DFT results

corundum-type Nb$_2$Co$_4$O$_9$ was studied in BLYP, where its atomic volume equals 11.3 Å^3/atom. In the lab, it shows a volume of 10.93 Å³/atom (297 K, diffraction). Within DFT (r2SCAN), cubic perovskite barium titanate is found to have an atomic volume of 12.7 Å^3/atom. Measurements on it find a volume of 13.14 Å³/atom (298 K, diffraction). Within DFT-PBE, orthorhombic barium orthosilicate is found to have an atomic volume of 16.4 Å^3/atom. In experiments on it, the volume is 15.84 Å³/atom (diffraction). Within B3LYP, Mo$_4$Y$_2$O$_{15}$ (space group P2$_1$/c, no. 14) is found to have an atomic volume of 16.9 Å^3/atom. When Mo4Y2O15 (P21/c) is measured, the volume is 15.79 Å³/atom (293 K, diffraction). Zn2In2S5 (space group R3m) was studied in DFT-PBEsol, where its atomic volume equals 21.6 Å^3/atom. In experiments on Zn2In2S5 (R3m), the volume is 22.00 Å³/atom (diffraction). ZnDyCsTe$_3$ (space group Cmcm, no. 63) was studied in r²SCAN0, where its atomic volume equals 36.6 Å^3/atom. Experiment gives it a volume of 35.46 Å³/atom (153 K, diffraction). tetradymite-type Sb$_2$Te$_2$Se was studied in HSE06+D3, where its atomic volume equals 29.6 Å^3/atom. Measurements on Sb2Te2Se (R-3m) find a volume of 30.32 Å³/atom (302 K, diffraction). L12 uranium trialuminide was studied in PBE+D3, where its atomic volume equals 18.8 Å^3/atom. Experiment gives it a volume of 19.23 Å³/atom (diffraction).